DFT results

1. orthorhombic LaZn<sub>4</sub> (space group Cmcm): PBEsol volume 18.8 Å³ per atom [observed: volume = 20.01 Å³/atom (296 K, diffraction)]
2. perovskite SrIrO3 (space group Pnma): PET-OMat-S (machine-learned potential) volume 12.7 Å³ per atom